First-principles data

## ZrTiO4 [I-4m2], -0.5% uniaxial strain along [110]
SevenNet-l3i5 (machine-learned potential) results
lowest optical-branch frequency at the BZ center (negative for an imaginary mode): -160.0 cm⁻¹

## TiSiN$_2$O [Cm]
MACE-MPA-0 (machine-learned potential) results
bulk modulus: 97 GPa

## alpha-quartz silica
PBE results
remark: doubtful: it includes the strain energy of another functional's geometry
relative energy vs. the Pna21 polymorph: 10.16 meV per atom

## AgInCl4 [C2/m], -0.75% biaxial strain in the (100) plane
PET-OMAD-S+D3(BJ) (machine-learned potential) results
remark: without LO-TO splitting
top zone-centre optical mode: 296 cm⁻¹

## FeBN2 [P-6m2]
LDA results
E$_{form}$: -0.19 eV atom⁻¹

## LaPb$_3$ [Pm$\bar{3}$m]
MACE-MPA-0 (machine-learned potential) results
average volume per atom: 30.5 Å³ per atom
measured: volume 30.16 Å³/atom (diffraction)

## zinc-blende SiGe, sheared by +1.8% between the [110] and [001] axes
TPSS results
calculated electronic band gap: 0.54 eV
measured: Si0.5Ge0.5 (alloy, amorphous): optical gap 1.45 eV (film, hydrogenated a-Si,Ge:H, about 50 at.% Ge, glow discharge, Tauc plot)

## CsCl-type ZnRh
PBEsol results
DOS within ~0.2 eV of E$_F$: 0.794 states/eV per atom
average Fermi velocity: 4.663 10⁵ m/s
G$_{VRH}$: 84.21 GPa
Young's modulus (Voigt–Reuss–Hill average): 221.7 GPa
elastic constant C$_{11}$: 266.9 GPa
elastic constant C$_{12}$: 168.4 GPa

## Mg$_4$Te$_3$Se [P$\bar{4}$3m]
LDA results
bulk modulus: 41 GPa

## Mg$_3$SnO$_4$ [C2/m]
MACE-MPA-0 (machine-learned potential) results
average volume per atom: 11.7 Å³ per atom

## LiFeHf$_2$O$_6$ [Amm2]
CHGNet 0.3.0 (machine-learned potential) results
remark: not the ground state
average volume per atom: 13.9 Å³ per atom

## Na$_2$O (sodium oxide) [Pnma], uniaxial strain ∥ [100]: +1%
PBE results
remark: doubtful
orientationally averaged effective hole mass (harmonic average): 1.079 mₑ

## Ta$_3$AlC$_2$ MAX phase, +2.4% (10$\bar{1}$0) biaxial strain, out-of-plane dimension fixed
PBE results
mean nearest-neighbour (NN) spacing: 2.331 Å
minimum first-shell coordination distance d$_{min}$ of Al: 2.944 Å
maximum first-shell bond length around aluminum: 3.175 Å

## Zn$_5$SSe$_3$Te [Imm2], (001)-plane biaxial strain: -1.6%
PBE results
lowest optical-branch frequency at the BZ center (negative for an imaginary mode): 45.20 cm⁻¹

## Al3As2Sb [P3m1]
r2SCAN results
remark: without LO-TO splitting
top zone-centre optical mode: 375 cm⁻¹

## KAlZr$_2$O$_6$ [Amm2]
SevenNet-l3i5+D3(BJ) (machine-learned potential) results
remark: without LO-TO splitting
top zone-centre optical mode: 846 cm⁻¹